* monoclinic TiSn2PtSe8 (P2/m), neutral Se antisite on the Sn site (site 2 of 2), 24-atom host supercell, chemical potentials taken from the elemental phases: r2SCAN+rVV10 formation energy 1.7 eV
* rhombohedral Ca3ZnMnO6 (R-3c): HSE (remark: not the ground state) theoretical maximum gap around the Fermi energy 4.215 eV, theoretical gap between the highest occupied and lowest unoccupied levels 4.215 eV, largest on-site spin moment 2.740 μB; vs expt.: ordered moment 2.43 μB (for Mn, neutron powder diffraction)
* monoclinic La5YAs6 (C2/m), (010) slab, film thickness 19.3 Å: GGA-PBEsol electron work function 3.3 eV
* SnGe2Si2 (C2/m), (110) surface, 8.0 Å film, hydrogen-capped: GGA-PBEsol surface energy referenced to the bulk and molecular H2 0.352 J m⁻²
* SrZnOTe (P63mc), (11-20) surface, 8.3 Å film: N12 ionization potential 4.6 eV
* tetragonal PdCuAu6 (I4/mmm): PET-OMAD-S (machine-learned potential) average volume per atom 16 Å³/atom
* tetragonal ordered Mg0.25Zn0.75Pt (I4/mmm), Cd on the Zn site (next to 4 Mg and 8 Pt), substituted fraction x = 1/15: GGA-PBEsol substitutional energy 0.6 eV
* AgRhF4 (Cmmm), Pd substituting for Rh, 12.5% Pd: DD-r2SCANH (remark: doubtful) theoretical maximum gap around the Fermi energy 1.787 eV
* rhombohedral CsYbS2 (R-3m), As on the S site, substituted fraction x = 1/14: r²SCAN (remark: 4f levels left out; 4f moments left out) total magnetic moment per cell 1 μB, largest on-site spin moment 0.326 μB
* monoclinic ordered Ba0.125Ca0.875Pb2 (Pm): HISS average volume per atom 32 Å³/atom
* triclinic NiV2F12 (P-1), neutral F monovacancy (site 3 of 6), 45-atom host supercell: DD-r2SCANH (remark: doubtful) theoretical maximum gap around the Fermi energy 3.609 eV
* tetragonal BaIn3Bi (I4mm), (100) slab, film thickness 4.9 Å: r²SCAN theoretical E_gap 0.0 eV
* monoclinic VCo3Ni2 (C2/m): GGA-PBEsol (remark: doubtful) N(E) within ~0.4 eV of EF 1.266 states/eV per atom, spin polarization P close to the Fermi level -34.94 %, largest on-site spin moment 1.078 μB
* tetragonal ZnV2O4 (I4_1/amd), Cd on the vanadium site, substituted fraction x = 1/8: r²SCAN (remark: not the ground state; doubtful: the cell's symmetry or starting geometry may have kept it from a lower structure) relative change in mean atomic volume 2.784 %
* rhombohedral CaS2C2O6F6 (R-3), 2D form, N = 2 layers: HSE06+D3 theoretical E_gap 8.5 eV
* monoclinic NiS6F2 (C2/m): HSE (remark: not the ground state; doubtful: the k-points may have missed a band edge, or a crossing of bands) theoretical E_gap 2.3 eV
* Zn3In, film with its surfaces parallel to the (001) planes, about 8 Å thick, with cadmium in place of the outermost indium: HSE12s electron work function 4.2 eV
* monoclinic ordered KTe0.5Se1.5 (P2_1/c), (001) slab, film thickness 6.3 Å: HSE ionization potential 5.7 eV
* C15 TaCo2 (Fd-3m): HSEsol (remark: doubtful: the run may have ended in a false, metastable or unconverged electronic or spin state) N(E) within ~0.4 eV of EF 0.654 states/eV per atom, spin polarization P close to the Fermi level -20.95 %, largest on-site spin moment 2.238 μB
* tetragonal Fe3Al (I4/mmm), (100) slab, film thickness 8.0 Å: SevenNet-0 (machine-learned potential) specific surface energy 1.8 J m⁻²
* orthorhombic UO2Br (Cmcm), 2D form, number of layers: 1: TASK net magnetization 0.2 μB/atom
* Mg2Pd5Au5 (C2/m), neutral Pd-on-Mg antisite, 36-atom cell: r²SCAN N(E) within ~0.4 eV of EF 0.394 states/eV per atom
* TaNbPdS6 (Cm): HSE06+D3(BJ) E_mix (ref. Ta2PdS6 and Nb2PdS6, both C2/m) -0.091 meV per atom
* tetragonal Sc4Bi2O (I4/mmm): r²SCAN (remark: doubtful: it relaxed to a cell whose proportions differ from the given one's by over 8%) formation enthalpy -1.4 eV per atom
* monoclinic Zr10NiSnSb4 (C2), neutral Zr monovacancy (15-fold site), 32-atom host supercell, chemical potentials taken from the elemental phases: GGA-PBEsol formation energy 2.4 eV
* trigonal HfPd2Te6 (P-3m1), Se on the Te site (site 2 of 3), substituted fraction x = 1/24: r2SCAN+D3(BJ) N(E) within ~0.4 eV of EF 0.462 states/eV per atom
* tetragonal PdNi4 (I4/mmm): MEAM (force field) (remark: without LO-TO splitting) highest Γ-point phonon frequency 295 cm⁻¹
* monoclinic BiSbSe2Te (P2_1/m): rVV10 average volume per atom 31 Å³/atom
* tetragonal V2Sn (I4/mmm), (110) slab, film thickness 6.9 Å: LDA N(E) within ~0.2 eV of EF 1.489 states/eV per atom
* monoclinic Sc4AuSeS2 (P2/m), neutral Sc monovacancy (next to 1 Au, 3 S and 2 Se), 32-atom host supercell: r²SCAN mean outward relaxation of the nearest neighbours around the defect 0.005 angstrom, largest atomic shift in the host crystal 0.142 angstrom
* chalcopyrite CuBSe2 (I-42d), Al on the Cu site, substituted fraction x = 1/10: optB86b-vdW (remark: doubtful: the moment doesn't fit the electron count, so bands are partly filled on this k-mesh) total magnetic moment per cell 0.784 μB, largest on-site spin moment 0.083 μB
* ZnPbF6 (R-3), (10-10) surface, 7.6 Å film: HSE ionization potential 9.9 eV